Formula & Symmetry & System & Functional & Remark & Result & experimental value \\
\hline
K$_2$Ca$_3$I$_8$ & C2/m, No. 12 & - & G0W0@r2SCAN & - & smallest direct quasiparticle gap from G0W0 on top of r2SCAN 6.49 eV; lowest direct bandgap relative to the fundamental bandgap (one-shot GW from r2SCAN) 0.04 eV & - \\
C$_4$S$_2$F$_{12}$ & P2$_1$/c, No. 14 & - & GW (G0W0@r2SCAN) & - & calculated band-gap energy 8.12 eV & - \\
ordered BeSiAs$_{1.5}$P$_{0.5}$(11-1) & C2, No. 5 & - & DFT (r2SCAN) & - & surface energy σ 1.04 J/m^2 & - \\
Sr$_3$SiO & Pnma, No. 62 & - & r2SCAN+rVV10 & - & volume 25.3 A^3/atom & volume = 25.54 Å³/atom (diffraction) \\
SrIrO$_4$ & C2/c, No. 15 & - & DFT (r2SCAN) & - & K$_0$ 74 GPa & - \\
HgSO$_4$·H$_2$O(010) & Pna2$_1$, No. 33 & - & r2SCAN+rVV10 & - & E$_{vac}$ − E$_{VBM}$ 7.37 eV & - \\
Mn$_3$Pd$_5$Sn$_2$ & R-3m, No. 166 & - & DFT (r2SCAN) & - & magnetic moment per atom 0.00 μB per atom & - \\
Sc$_3$Al$_5$O$_{12}$ & Ia-3d, No. 230 & - & evGW0 & - & calculated band-gap energy 7.54 eV & - \\
Ni$_2$PdP & I-4, No. 82 & - & DFT (r2SCAN) & - & modulus of rigidity 47 GPa; modulus of elasticity in tension 132 GPa & - \\
Na$_8$As$_2$Te & Immm, No. 71 & - & DFT (r2SCAN) & - & modulus of rigidity 16 GPa; modulus of elasticity in tension 40 GPa & - \\
NiSnSb$_2$ & P-1, No. 2 & temperature: 1200 & PET-MAD & - & thermal expansion anisotropy (α$_{max}$ − α$_{min}$ along the cell axes) from 300 K to 1200 K in MD with a universal potential 1.7 ppm/°C & - \\
Ba$_3$In$_2$O$_6$ & I4/mmm, No. 139 & light: lamp, lifetime: 1, gap: HSE06, bands: semilocal, shift: 0.14 & AMSET (on r2SCAN's bands) & with an input set by hand & electron mobility (μ$_e$) of the cell's absorber 37.0 cm²/(V s); hole mobility μ$_p$ in the solar cell 9.0 cm²/(V s) & - \\